Calculated properties

Compound; Symmetry; System; experimental value; Functional; Remark; Result
ordered TiTa0.5Nb0.5C2; P4mm, #99; titanium-site scandium (site 1 of 2), 1 out of 8; -; optB88-vdW; doubtful: it includes the strain energy of another functional's geometry; energy of substitution 0.38 eV
SrRhAs; P213; -; -; mBEEF; doubtful: it includes the strain energy of another functional's geometry; E_f -1.00 eV/atom
AgCoBa2N; P4/mmm, #123; nitrogen-site chlorine, 1 out of 6; -; MACE-MPA-0 (machine-learned potential); -; energy of substitution -1.15 eV
MoCaSiO5; C2/c, #15; neutral calcium monovacancy, cell size N_atoms = 32; -; r²SCAN; doubtful; total spin magnetic moment of the cell 6 μ_B
Mo3S5Te; -; I substituting for S (site 3 of 5) in a sheet, 1 in 15; -; PBEsol; -; "theoretical largest gap near EF 1.324 eV; theoretical highest occupied to lowest unoccupied eigenvalue gap 0.000 eV"
SnPdPtRh; Pmmm, #47; neutral platinum-on-tin antisite defect, cell size N_atoms = 32; -; r²SCAN; -; DOS within ~0.4 eV of EF 0.891 states/eV per atom
TeO2 (tellurium dioxide); Pmc21, #26; -; -; HSE06+D3; doubtful: two programs disagree under rev-vdW-DF2; "cell parameter along the b axis 4.367 Å; c-axis lattice parameter 8.039 Å"
NiB (nickel monoboride); I41/amd, #141; -; NiB (Cmcm): formation enthalpy -46 kJ/mol (quoted from thermochemical reference data); TM; doubtful: it includes the strain energy of another functional's geometry; E_f -0.30 eV/atom